DFT results

We ran PET-MAD-S 1.6 (machine-learned potential) on monoclinic GaAl5P4Sb2 (Cm, No. 8) and found that its cell volume per atom is 23.3 Å^3/atom.
When an Au_Co center in tetragonal TaCoCuAl (P4mm, No. 99) (sublattice concentration 1/8) is calculated with r2SCAN meta-GGA, the lattice parameter along the a axis is 2.827 Å, the lattice constant c is 6.694 Å, the avg. dopant–NN distance (13 neighbors) is 2.733 Å and the relative change in mean atomic volume is 1.901 %.
We ran DFT (PBEsol) on the rhombohedral Zr6InC (11-20) surface (R-3, No. 148) (12.8 Å thin film) and found that its vacuum work function is 3.51 eV.
When an Al_Si center in orthorhombic HfTa2WSi2 (Fmm2, No. 42) (sublattice concentration 1/12) is calculated with PET-OMAD-S (machine-learned potential), the ΔE_sub is 1.22 eV.
We ran DFT-LDA on a Se_V center in tetragonal lanthanum vanadate (sublattice concentration 1/8) and found that its theoretical largest energy gap near the Fermi level is 3.025 eV and its theoretical ε(lowest unoccupied) − ε(highest occupied) is 0.000 eV. Experimentally, undoped LaVO4 (monoclinic monazite, P21/c) has a band gap of 3.5 eV (powder).
We ran DD-RSH-CAM on a Pb_Ga center (site 3 of 3) in trigonal InGa3Al4Se8 (P3m1, No. 156) (sublattice concentration 1/9) (remark: doubtful) and found that its theoretical largest energy gap near the Fermi level is 0.695 eV and its total spin moment per cell is 1 Bohr magnetons.
When monoclinic CaYIr2Ga (C2, No. 5) is calculated with r2SCAN meta-GGA, the lattice parameter along the a axis is 7.043 Å, the b-axis length is 8.648 Å and the lattice constant c is 4.041 Å.
We ran SOGGA on a neutral La-on-Pd antisite (site 3 of 3) in La2PtPd5 (Pbam) (32-atom cell) and found that its mean density of states in a window of roughly ±0.4 eV centred on EF is 0.247 states/eV per atom.
When a neutral Pd vacancy in Ca3Pd2 (P4/mbm) (30-atom cell) is calculated with r2SCAN meta-GGA, the mean density of states in a window of roughly ±0.4 eV centred on EF is 0.460 states/eV per atom.
We ran r2SCAN meta-GGA on the monoclinic In3Ga2AsSb4 (010) surface (Cm, No. 8) (4.4 Å thin film) and found that its electron affinity (EA) is 3.71 eV.
We ran HSEsol on a thin film exposing the (010) face of CoPt3Ni3 (thickness t ≈ 7 Å (ordered-cell indices)) and found that its net spin moment is 0.85 μB per atom.
We ran HSE06 hybrid DFT on the monoclinic Ag2Cu3F8 (110) surface (C2/m, No. 12) (5.1 Å thin film) and found that its VBM depth below vacuum is 7.52 eV.
We ran PBEsol+D3(BJ) on S substituting for P in RbK2P (Fm-3m) (1 in 8) (remark: doubtful) and found that its total spin moment per cell is 0.000 Bohr magnetons and its highest spin moment of any atom is 0.000 Bohr magnetons.
When a neutral Ba vacancy in BaY2O4 (Fd-3m) (28-atom cell) is calculated with PBEsol+SOC, the total spin moment per cell is 1.996 Bohr magnetons, the highest spin moment of any atom is 0.360 Bohr magnetons and the highest atom-resolved orbital moment mL in absolute value is 0.009 Bohr magnetons.
When a Mg_Sc center in cubic Laves phase ScIr2 (sublattice concentration 1/8) is calculated with MACE-MPA-0 (machine-learned potential), the ΔE_sub is 1.54 eV.
When tetragonal UWN4 (P4/mmm, No. 123) is calculated with PBEsol+SOC, the cell volume per atom is 10.7 Å^3/atom.
We ran DFT (PBEsol) on the rhombohedral TaW2Mo2 (0001) surface (R-3m, No. 166) (4.6 Å thin film) and found that its mean density of states in a window of roughly ±0.2 eV centred on EF is 1.151 states/eV per atom.
We ran r2SCAN+SOC on the (100) surface of LaCuS2 (Pnma) (7.2 Å film) and found that its VBM depth below vacuum is 5.10 eV.
When the orthorhombic Ta2Ti3C5 (010) surface (Immm, No. 71) (4.4 Å thin film) is calculated with PET-OMat-S (machine-learned potential), the γ_surf is 1.65 J/m².
We ran HSE06 hybrid DFT on tetragonal La2Pt2In (P4/mbm, No. 127) (remark: doubtful: it includes the strain energy of another functional's geometry) and found that its E_form is -1.20 eV atom⁻¹.
We ran r2SCAN meta-GGA on trigonal Ru5Co3 (P3m1, No. 156) and found that its net spin moment is 0.65 μB per atom.
We ran r2SCANh on triclinic BaSrCu2O3 (P-1, No. 2) (remark: doubtful: it includes the strain energy of another functional's geometry) and found that its Ba2Cu2O3–Sr2Cu2O3 mixing energy (C2/m endmembers as reference) is 11.08 meV/atom.
When the tetragonal Sc5Co4Cu (101) surface (P4/mmm, No. 123) (12.0 Å thin film) is calculated with DFT-LDA, the vacuum work function is 3.68 eV.
We ran HSE06 hybrid DFT on H substituting for N in pyrite-type PdN2 (Pa-3) (1 in 32) and found that its theoretical ε(lowest unoccupied) − ε(highest occupied) is 0.000 eV.
When the monoclinic Cs2BaSn2S4 (010) surface (C2/m, No. 12) (8.3 Å thin film) is calculated with DFT-LDA, the electron affinity (EA) is 2.30 eV.
We ran DFT (PBEsol) on the tetragonal Ta2MoSi2 (100) surface (P4/mbm, No. 127) (13.1 Å thin film) and found that its mean density of states in a window of roughly ±0.2 eV centred on EF is 0.478 states/eV per atom.
We ran DFT-LDA on the tetragonal Y3CBi (100) surface (P4/mbm, No. 127) (10.3 Å thin film) (remark: doubtful: it includes the strain energy of another functional's geometry) and found that its γ_surf is 1.24 J/m².
When Ge substituting for As in BaMgAsH (P3m1) (1 in 9) is calculated with DFT (PBEsol), the ΔE_sub is 1.94 eV.
We ran vdW-DF-C09 on the trigonal NiAgCu4 (10-10) surface (P-3m1, No. 164) (9.0 Å thin film) and found that its mean density of states in a window of roughly ±0.2 eV centred on EF is 0.542 states/eV per atom, its spin polarization near EF is -8.16 % and its highest spin moment of any atom is 0.108 Bohr magnetons.
We ran SevenNet-l3i5 (machine-learned potential) on a v_Ti⁰ center in monoclinic TiCo2Se3 (P21/m, No. 11) (24-atom simulation cell, with respect to the elemental phases) (remark: doubtful: it includes the strain energy of another functional's geometry) and found that its defect formation enthalpy ΔHf is 3.16 eV.
We ran HSE06 hybrid DFT on an Y_Ta center in L12 TaRh3 (sublattice concentration 1/8) and found that its mean density of states in a window of roughly ±0.4 eV centred on EF is 0.403 states/eV per atom.
When a thin film exposing the (110) face of GdAl (roughly 8 Å in thickness, outermost Al sites occupied by In) is calculated with PBEsol+SOC, the vacuum work function is 3.77 eV.